At the r2SCAN meta-GGA level, cubic double perovskite lead magnesium tungstate shows a mean atomic volume of 13 Å³/atom. Measurements on Pb2MgWO6 (Pnma) find a volume of 12.88 Å³/atom (diffraction).
According to DFT (PBE), tetragonal Mn5SiB2 (I4/mcm) has a mean atomic volume of 10 Å³/atom.
At the DFT (PBEsol) level, Cs3CuCoO5 (C2/m) shows a mean atomic volume of 23 Å³/atom.
At the r2SCAN+rVV10 level, monoclinic TlTiNbO5 (P2_1/m) shows a mean atomic volume of 15 Å³/atom.